IrNiRu2Cu2 (#12) / HSE / calculated E_gap: 0.0 eV
Cd4S3Te (#160), (11-20)-oriented surface, 10.6 Å film / HSE / mean nearest-neighbor separation: 2.540 Å / slab thickness between the outermost nuclei: 9.787 Å / shortest nearest-neighbor distance: 2.458 Å
Mg2AgInS4 (#121) / r²SCAN / enthalpy of formation: -1.1 eV per atom
YPt2Al (#194), (11-20)-oriented surface, 10.8 Å film / MACE-MPA-0 (machine-learned potential) / γ_surf: 1.3 J/m²
ZrTi2Mn (#123), (110)-oriented surface, 6.4 Å film / HSEsol / density of states within about 0.2 eV of the Fermi energy: 0.827 states/eV per atom
NdNi2Sb2 (#129), (100)-oriented surface, 4.4 Å film / PBEsol+SOC / net magnetization: 0.6 μB/atom
Sr2Sb (#139), Pb_Sb, 1 in 10 / r²SCAN (remark: doubtful: the cells may be in different spin or electronic states, so their differences needn't come from the stated change) / cell parameter a: 5.038 Å / c-axis lattice parameter: 17.91 Å / average bond length at the dopant site (9 nearest neighbors): 3.522 Å / relative variation of the volume per atom: 0.098 %
Cd7HgSe7Te (#156), Hg_Se (q = 0) (site 6 of 7), 48-atom cell / r²SCAN / mean radial shift ⟨Δr⟩ of the defect's first neighbours (negative if inward): 0.218 Å / maximum host-atom displacement: 0.443 Å
Ti2RhSi2 (#127), (100)-oriented surface, 9.1 Å film / DFT-LDA (remark: doubtful: it includes the strain energy of another functional's geometry) / γ_surf: 2.6 J/m²
SnSi5N8 (#6), Ge_Si (site 5 of 5), 1 in 10 / evGW0@PBEsol / calculated widest gap in the density of states around EF: 4.840 eV / calculated HOMO-LUMO gap: 4.840 eV
Hf2Te3 (R-3), neutral N interstitial, 30-atom cell / GGA-PBEsol / density of states within about 0.4 eV of the Fermi energy: 0.442 states/eV per atom
MgNb2S4 (#58), (100)-oriented surface, 11.5 Å film / GGA-PBEsol / γ_surf: 1.7 J/m²
VRu3 (P63/mmc), (0001) surface, 8.4 Å film / GGA-PBEsol / calculated E_gap: 0.0 eV
NiHfP2 (#129) / r²SCAN / density of states within about 0.4 eV of the Fermi energy: 0.478 states/eV per atom
Ti2TaB6 (P-31m), neutral Ta-on-Ti antisite, 54-atom cell / r²SCAN / density of states within about 0.4 eV of the Fermi energy: 0.217 states/eV per atom
HfZr4Zn5 (#123), Mo_Hf, 1 in 4 / HSE / calculated HOMO-LUMO gap: 0.000 eV
Ac2O3 (actinium(III) oxide) (#164), v_O (q = 0) (4-fold site), 30-atom cell, Ac-rich / r2SCAN+D3(BJ) (remark: doubtful: it includes the strain energy of another functional's geometry) / formation enthalpy: 0.9 eV
HfCu2 (#191) / GGA-PBEsol / density of states within about 0.4 eV of the Fermi energy: 0.526 states/eV per atom
K3Pt2O4 (#63), v_K (q = 0) (6-fold site), 36-atom cell / GGA-PBEsol / density of states within about 0.4 eV of the Fermi energy: 0.520 states/eV per atom
LaCoGeN (#129), (100)-oriented surface, 5.7 Å film / HSE / density of states within about 0.2 eV of the Fermi energy: 0.199 states/eV per atom / spin polarisation of the electronic states near the Fermi level: 63.49 % / largest local spin magnetic moment μ_spin: 1.829 Bohr magnetons
AgNiO2 (silver nickelate) (#12), (100)-oriented surface, 5.2 Å film / r²SCAN / largest local spin magnetic moment μ_spin: 0.828 Bohr magnetons
YAu3Ga2 (#2), Ga_i (q = 0), 24-atom cell / GGA-PBEsol / maximum host-atom displacement: 1.675 Å
BN (boron nitride) (#187), Au_B (site 1 of 2), 12.5% Au / DSH (remark: doubtful) / total magnetic moment per cell: 0.222 Bohr magnetons / largest local spin magnetic moment μ_spin: 0.044 Bohr magnetons
Ba3SrTa4Ir4 (#107) / r²SCAN / V/N: 27 Å³ per atom
Co3Ag3Cu (#160) / PET-OMat-S (machine-learned potential) / bulk modulus B: 126 GPa
NiC2N2S2 (#12), N_S (q = 0), 42-atom cell / r2SCAN+rVV10 / mean radial shift ⟨Δr⟩ of the defect's first neighbours (negative if inward): -0.092 Å / maximum host-atom displacement: 0.362 Å
Mg4Rh7As6 (Im-3m), neutral Rh vacancy (4-fold site), 34-atom cell / r²SCAN / mean radial shift ⟨Δr⟩ of the defect's first neighbours (negative if inward): -0.040 Å / maximum host-atom displacement: 0.052 Å
CaAuAs, (11-20) film, about 11 Å thick (on the ordered crystal's own axes), with Bi for the outermost As / GGA-PBEsol (remark: doubtful) / WF: 3.7 eV
Mg2Cd3STe4 (#44) / GGA-PBEsol (remark: doubtful: it relaxed to a cell whose proportions differ from the given one's by over 8%) / calculated E_gap: 0.9 eV
Ca4MgAg3 (P4/mmm), neutral Ag-on-Mg antisite, 32-atom cell / HSE / density of states within about 0.4 eV of the Fermi energy: 0.616 states/eV per atom
LiCaMgSiN3 (#12), S_N (4-fold site), 1 in 12 / HSE / calculated widest gap in the density of states around EF: 2.640 eV / calculated HOMO-LUMO gap: 1.045 eV / total magnetic moment per cell: 1 Bohr magnetons / largest local spin magnetic moment μ_spin: 0.062 Bohr magnetons [experiment: LiCaMgSiN3 (C2/m): band gap = 4.6 eV (powder, doped, UV/vis reflectance edge)]
Hf2Zr4Si3 (#38) / DFT-LDA / calculated E_gap: 0.0 eV